Compound  Space group  System  expt.  Functional  Atomic volume [Å^3/atom]
C1 Si1  P3m1, #156  (11-20)-plane biaxial strain: +2%  unstrained C1 Si1 (R3m): volume = 10.34 Å³/atom (diffraction)  MACE-MPA-0 (machine-learned potential)  10.9
Au3 Pd1 Sr4  Pmm2, #25  ε_[001] = +0.75%, uniaxial  -  r2SCAN  29.1
Lu1 N2 O1 Ta1  P4mm, #99  pressure: 10 GPa  -  MACE-MPA-0 (machine-learned potential)  12.9
Al3 Ta1 Ti2  Cmmm, #65  -  -  r2SCAN  16.2
Mo3 Re1 Sn4 W4  Amm2, #38  (100)-plane biaxial strain: +1.5%  -  PBEsol  18.6
Fe3 Ni1 Pt2  C2/m, #12  pressure: 3 GPa  -  PBEsol  12.5
Br1 I2 Nb1 O1  C2/m, #12  (010)-plane biaxial strain: -1%  -  rev-vdW-DF2  28.6
Bi3 Ga1 Se2 Te4  Imm2, #44  -  -  r2SCAN  31.0